Computed values

formula & symmetry & system & method & remark & result & experiment \\
\hline
CdZn5Sb4 & P-42m & - & revTPSS & doubtful & density of states within about 0.2 eV of the Fermi energy 0.260 states/eV per atom & - \\
KCu4Se3 & P4/mmm & uniaxial strain ε = +2.4% along [100] & optB86b-vdW & - & density of states within about 0.2 eV of the Fermi energy 0.426 states/eV per atom & - \\
AgCu3Ni2Sn2 & Amm2 & under 12 GPa pressure & PBEsol & - & density of states within about 0.2 eV of the Fermi energy 0.415 states/eV per atom & - \\
ZrMoSe3Te & P3m1 & (0001) in-plane biaxial strain of -0.8% & optB88-vdW & - & density of states within about 0.2 eV of the Fermi energy 0.423 states/eV per atom; total energy per atom referenced to zero strain 1.385 meV atom⁻¹; average of the two in-plane principal stresses (tension taken as positive) -0.915 GPa & - \\
CoFePtNi & Pmmm & - & LDA & - & density of states within about 0.2 eV of the Fermi energy 0.813 states/eV per atom; average band velocity magnitude at EF 3.294 10⁵ m/s; spin polarisation of the electronic states near the Fermi level -23.20 %; largest on-site spin moment 2.671 Bohr magnetons & - \\
Ba2PTaO6 & P4/mmm & - & revPBE & - & density of states within about 0.2 eV of the Fermi energy 0.048 states/eV per atom & - \\
ScBiFe2O6 & R3 & (0001) in-plane biaxial strain of +1.5% & PBEsol & - & density of states within about 0.2 eV of the Fermi energy 0.523 states/eV per atom; spin polarisation of the electronic states near the Fermi level -99.87 %; largest on-site spin moment 3.542 Bohr magnetons; total energy per atom referenced to zero strain 4.299 meV atom⁻¹; average of the two in-plane principal stresses (tension taken as positive) 4.359 GPa & - \\
HfZr2Ti2N5 & R3m & (0001) in-plane biaxial strain of -0.75% & PBE & - & density of states within about 0.2 eV of the Fermi energy 0.357 states/eV per atom & - \\
Ga2InC2 & I4/mmm & - & PBE & - & density of states within about 0.2 eV of the Fermi energy 0.436 states/eV per atom & - \\
W2CGe & R-3m & - & r²SCAN & - & density of states within about 0.2 eV of the Fermi energy 0.543 states/eV per atom; average band velocity magnitude at EF 4.632 10⁵ m/s & - \\
Li2CuBi & Fm-3m & - & WC & - & density of states within about 0.2 eV of the Fermi energy 0.339 states/eV per atom; average band velocity magnitude at EF 7.374 10⁵ m/s & - \\
Pt3Fe & Cmmm & +4.5% biaxial strain in (001), no Poisson relaxation & LDA (VWN) & - & density of states within about 0.2 eV of the Fermi energy 1.137 states/eV per atom; spin polarisation of the electronic states near the Fermi level -36.75 %; largest on-site spin moment 3.185 Bohr magnetons & unstrained Pt3Fe (Pm-3m): ordered moment = 3.3 μB (for Fe, neutron diffraction) \\
L10 PtFe & - & - & LDA & - & density of states within about 0.2 eV of the Fermi energy 0.702 states/eV per atom; average band velocity magnitude at EF 4.817 10⁵ m/s; spin polarisation of the electronic states near the Fermi level -38.94 %; largest on-site spin moment 2.813 Bohr magnetons & ordered moment = 2.8 μB (for Fe, by neutron diffraction, on a bulk sample) \\
NbSnSe4 & - & sheet & PBE & - & density of states within about 0.2 eV of the Fermi energy 0.439 states/eV per atom & - \\
GaAl2 & I4/mmm & +0.8% uniaxial strain along [100] & SCAN & doubtful: the k-mesh, or the interpolation on it, may be too coarse & density of states within about 0.2 eV of the Fermi energy 0.335 states/eV per atom; average band velocity magnitude at EF 13.74 10⁵ m/s & - \\
Ti2CdP2 & P4mm & under 10 GPa pressure & PBEsol & - & density of states within about 0.2 eV of the Fermi energy 0.872 states/eV per atom & - \\